First-principles data

## CdCl2 (R-3m, no. 166), nanosheet, 2 layers
r2SCAN+D4 results
ionization potential (IP): 8.35 eV

## ordered Mg0.5Zn0.5Se, (11-20) thin film, about 8 Å thick, with O for the outermost Se
DFT (PBEsol) results
ionization potential (IP): 5.70 eV

## Cd2P3Cl (001) surface (C2/c, no. 15), 11.3 Å film
SevenNet-l3i5+D3(BJ) (machine-learned potential) results
E_surf: 0.66 J/m²

## ZrPtS2Se2 (Pm, no. 6)
rev-vdW-DF2 results
lowest optical-branch frequency at the BZ center (negative for an imaginary mode): 77.35 cm⁻¹

## hexagonal La2O3
PBE0 results
theoretical max. energy gap near EF: 6.069 eV
theoretical gap between the highest occupied and lowest unoccupied levels: 6.069 eV
experimental value: band gap 5.4 eV (single crystal, optical absorption edge)

## ZrSnS2Se2, Cl substituting for Se in a sheet, 8.33% Cl
DFT (PBE) results
thickness t measured between outermost atomic centres: 3.425 Å
⟨dNN⟩ (dopant site, 3-fold coordination): 2.840 Å
change in the in-plane area per atom: 0.859 %

## Bi2S3 (R-3m, no. 166), nanosheet, 1 layer
PBE+D3(BJ) results
cleavage energy: 0.35 J/m²

## CSi5 (P-6m2, no. 187), P substituting for Si (site 5 of 5), 1 in 30
r2SCAN meta-GGA results
electronic density of states near the Fermi level (within about 0.4 eV): 0.152 states/eV per atom

## HfZrAuGa3 (R3m, no. 160), Sn substituting for Ga, 1 in 12
DFT (PBE) results
electronic density of states near the Fermi level (within about 0.4 eV): 0.561 states/eV per atom

## CdZnSSe (11-20) surface (P3m1, no. 156), 8.2 Å film
DFT (PBE) results
CBM depth below vacuum: 4.09 eV

## MoWSe4 (P-3m1)
r2SCAN+D3(BJ) results
theoretical max. energy gap near EF: 1.008 eV
theoretical gap between the highest occupied and lowest unoccupied levels: 1.008 eV
experimental value: Mo0.5W0.5Se2 (monolayer, P63/mmc): optical gap 1.57 eV (monolayer, 300 K, photoluminescence)

## W2S3Se (Cm), sheet, 1 layer
DFT (PBEsol) results
remark: doubtful
ionization potential (IP): 5.65 eV

## ordered Cd0.25Mg0.75Te (Pm, no. 6)
DFT (PBEsol) results
static dielectric constant: 8.7

## Mg2SiO4 (Pbam), (010) surface, 13.2 Å film
DFT (PBEsol) results
E_surf: 1.73 J/m²

## cubic Na3Bi (110) surface, 8.1 Å film
MS2 results
work function Φ: 3.62 eV

## rock salt AgBr (Fm-3m, no. 225)
DFT (PBE) results
a: 5.839 Å
experimental value: a = 5.774 Å (fcc)

## Si2CN4 (100) surface (Aea2, no. 41), 11.1 Å film
DFT (PBE) results
ionization potential (IP): 6.57 eV

## zinc blende CdTe
Stillinger-Weber (force field) results
volume per atom: 34.4 Å³/atom
experimental value: volume 34.01 Å³/atom (diffraction)

## RuAl (P213, no. 198)
PET-OMat-S (machine-learned potential) results
volume per atom: 14.1 Å³/atom
experimental value: RuAl (Pm-3m): volume 13.39 Å³/atom (diffraction)

## rock salt ZnS
PET-OMAD-S (machine-learned potential) results
volume per atom: 15.8 Å³/atom
experimental value: ZnS (4-layer polytype, P63mc): volume 19.81 Å³/atom (diffraction)

## Tl3Ga3Se5Te (Cm, no. 8)
r2SCAN+D3(BJ) results
a: 20.29 Å
b lattice parameter: 3.967 Å
unit-cell edge length c: 9.552 Å
theoretical density: 6.493 g/cm^3
average nearest-neighbor distance: 2.508 Å
interaxial angle β in the conventional cell: 116.5 degrees

## Ag3Br2I (110) surface (I4/mmm, no. 139), 5.8 Å film
PET-MAD-S 1.6 (machine-learned potential) results
E_surf: 0.13 J/m²

## cotunnite SrF2 (001) surface, 7.4 Å film
DFT-LDA results
E_surf: 0.85 J/m²
experimental value: SrF2 (fluorite, Fm-3m): surface energy 0.26 J/m² (controlled cleavage)

## CdCuSe2 (R3m, no. 160)
DFT (PBEsol) results
heat of formation: -0.26 eV/atom

## ScInAl2N4 (Pm, no. 6)
RPBE results
remark: doubtful: it includes the strain energy of another functional's geometry
heat of formation: -0.89 eV/atom

## L10 PdPt (110) surface (P4/mmm, no. 123), 17.5 Å film
r2SCAN meta-GGA results
work function Φ: 5.41 eV

## damiaoite (PtIn2)
DFT (PBE) results
electronic density of states near the Fermi level (within about 0.4 eV): 0.432 states/eV per atom

## ScAgGe (10-10) surface (P-62m, no. 189), 15.7 Å film
rev-vdW-DF2 results
electronic density of states near the Fermi level (within about 0.2 eV): 0.406 states/eV per atom

## ordered W0.5Mo0.5 (100) surface (Cmmm, no. 65), 6.3 Å film
DFT-LDA results
remark: doubtful: it includes the strain energy of another functional's geometry
E_surf: 4.20 J/m²

## LiFeP (100) surface (P4/nmm, no. 129), 3.7 Å film
DFT (PBEsol) results
remark: doubtful
average nearest-neighbor distance: 2.275 Å
z_max − z_min of the slab's atomic positions: 1.953 Å
shortest interatomic distance: 2.136 Å

## Mo2CuNiAl8 (P4/mmm, no. 123), neutral missing Mo atom (next to 8 Al and 2 Ni), 24-atom cell
DFT (PBEsol) results
average outward displacement of the defect's nearest neighbors: -0.051 Å
max. displacement of host atoms: 0.056 Å

## CuPt-ordered Ga0.5Al0.5As (11-20) surface (R3m, no. 160), 10.2 Å film
HSEsol results
theoretical lowest direct bandgap: 1.702 eV